With rev-vdW-DF2, we obtain for rhombohedral gallium lead sulfide GaPbS (R$\bar{3}$m) an average volume per atom of 26 Å³/atom. With r2SCAN meta-GGA, we obtain for trigonal NbMo$_2$Ru$_9$ intermetallic (P$\bar{3}$m1) an average volume per atom of 14 Å³/atom. Calculations on Y4C2SSe (P-6m2) with PET-OMAD-S (machine-learned potential) yield an average volume per atom of 19 Å³/atom. Calculations on rhombohedral strontium cobalt fluoride SrCoF$_6$ (R$\bar{3}$m) with PET-OMat-S (machine-learned potential) yield an average volume per atom of 13 Å³/atom. Calculations on tetragonal tantalum aluminum gallium germanide Ta$_8$AlGaGe$_2$ (P422) ((001) in-plane biaxial strain of +1.2%) with DFT (PBEsol) yield an average volume per atom of 17 Å³/atom. In experiments on Sn4Au (Aea2), the volume is 24.84 Å³/atom (diffraction). With r2SCAN meta-GGA, we obtain for eta-Sn$_4$Au (Ccce) an average volume per atom of 26 Å³/atom. Calculations on rhombohedral Nb$_3$Mo$_3$AgAl intermetallic (R3) with MACE-MPA-0 (machine-learned potential) yield an average volume per atom of 17 Å³/atom. With LAK, we obtain for tetragonal indium gallium aluminum phosphide InGa$_2$Al$_3$P$_6$ (P$\bar{4}$m2) an average volume per atom of 22 Å³/atom.